DFT results

rhombohedral B4C (R-3m), on the r2SCAN structure
functional: HISS
theoretical Eg^dir: 3.01 eV
measured: band gap = 2.1 eV (rhombohedral, 298 K, listed as direct)

1T-NiTe2 (P-3m1, no. 164)
functional: DFT-r2SCAN
length of lattice vector a: 3.861 Å
c lattice constant: 5.430 Å
measured: a = 3.869, c = 5.308 Å (melonite, cadmium iodide type)

Rh
functional: revPBE
V/N: 14.2 Å³/atom
measured: volume = 13.75 Å³/atom (diffraction)

B2 ScAl
functional: r²SCAN0
length of lattice vector a: 3.360 Å
measured: a = 3.45 Å (CsCl type, 298 K)

In4Se3 (Pnnm, no. 58)
functional: rVV10
ΔHf: -0.43 eV/atom

coulsonite (FeV2O4)
functional: r²SCAN+D3
remark: D3 may have made this false
bulk elastic modulus: 210 GPa

hcp Lu
functional: revPBE+D3
bulk elastic modulus: 49 GPa
measured: bulk modulus = 47.6 GPa (CRC handbook value)

RbBi2 (Fd-3m, no. 227)
functional: BLYP
length of lattice vector a: 9.964 Å
measured: a = 9.586 Å (cubic MgCu2-type Laves phase, time-of-flight neutron powder diffraction)

antifluorite Li2S (Fm-3m, no. 225)
functional: DFT (LDA)
theoretical Eg^dir: 4.42 eV

alpha-VIr (Cmmm, no. 65)
functional: HSE06, corrected for spin-orbit coupling
ΔHf: -0.75 eV/atom

CsLiSO4 (Pnma, no. 62)
functional: AM05
V/N: 16.8 Å³/atom
measured: volume = 16.25 Å³/atom (diffraction)

A15 Cr3Ir
functional: r²SCAN0
length of lattice vector a: 4.905 Å
measured: a = 4.685 Å (A15)

KPb2Cl5 (P21/c)
functional: B3LYP
remark: without LO-TO splitting
ω_max(Γ): 217 cm⁻¹

CsMnBr3 (P63/mmc)
functional: BLYP
remark: in its own antiferromagnetic order
magnetic moment: 0.00 μ_B/atom

pyrite FeS2
functional: PBE+U
V/N: 17.9 Å³/atom
measured: volume = 13.24 Å³/atom (diffraction)

pyrochlore La2Hf2O7 (Fd-3m, no. 227)
functional: r²SCAN, harmonic
highest vibrational frequency at Γ including longitudinal-transverse optical splitting: 756 cm⁻¹

CaWO4 (I4_1/a, no. 88)
functional: DFT-HSE06
remark: the highest polar mode's
frequency of the q = 0 transverse optical mode: 805 cm⁻¹

Pb2O3 (P2_1/c, no. 14)
functional: PBE0
V/N: 15.6 Å³/atom
measured: volume = 15.28 Å³/atom (diffraction)

Ni3V2O8 (Cmce, no. 64)
functional: MS2
length of lattice vector a: 5.874 Å
unit-cell parameter b: 11.366 Å
c lattice constant: 8.191 Å
measured: a = 5.906, b = 11.38, c = 8.24 Å (diffraction, on the paper's own axes)

Li3NiCoMnO6 (C2, no. 5)
functional: vdW-DF-cx
theoretical Eg^dir: 0.75 eV

ErPdSb (F-43m)
functional: PBE+D3
length of lattice vector a: 6.480 Å
measured: a = 6.472 Å (single crystal, single-crystal X-ray diffraction)

inverse spinel CoFe2O4 (Imma, no. 74)
functional: B3LYP
remark: in the model cell's axes, which needn't be the real crystal's
C11: 303 GPa
C12: 110 GPa
C13: 142 GPa
C33: 258 GPa
C44: 84.0 GPa
C66: 56.0 GPa

Co2Al5 (P6_3/mmc, no. 194)
functional: PBE+D3
ΔHf: -0.47 eV/atom
measured: formation enthalpy = -294 kJ/mol (ε)

rock-salt BaO (Fm-3m, no. 225)
functional: HSE06+D3
theoretical Eg^dir: 3.16 eV
measured: smallest direct gap = 3.98 eV (NaCl type, single crystal, 2 K, direct gap at X point)

Hg7InS6Cl5 (P-1, no. 2)
functional: r²SCAN+rVV10
theoretical Eg: 1.86 eV
measured: Hg7InS6Cl5 (triclinic): band gap = 2.54 eV

YbVO4 (I41/amd)
functional: vdW-DF-cx
V/N: 12.9 Å³/atom
measured: volume = 12.87 Å³/atom (diffraction)

zinc-blende AgI
functional: DFT-HSE06
ΔHf: -0.42 eV/atom
measured: formation enthalpy = -14.91 kcal/mol (zinc blende (γ))

LaTe3 (Cmcm, no. 63)
functional: B3LYP
remark: it relaxed far from the starting structure
V/N: 43.6 Å³/atom

inverse Heusler Fe2CoGa
functional: DFT-r2SCAN
magnetic moment: 1.60 μ_B/atom
measured: Fe2CoGa (L2_1, Fm-3m): saturation moment per atom = 1.27 μB

marokite (CaMn2O4)
functional: RPBE
Mn spin magnetic moment ms: 3.06 μ_B
measured: ordered moment = 3.6 μB (orthorhombic, for Mn, 4.2 K)

MgZn2-type ScFe2
functional: DFT-PBEsol
ΔHf: -0.26 eV/atom

L12 Pd3Pb
functional: AM05
length of lattice vector a: 4.033 Å
measured: a = 4.024 Å (cubic (fcc))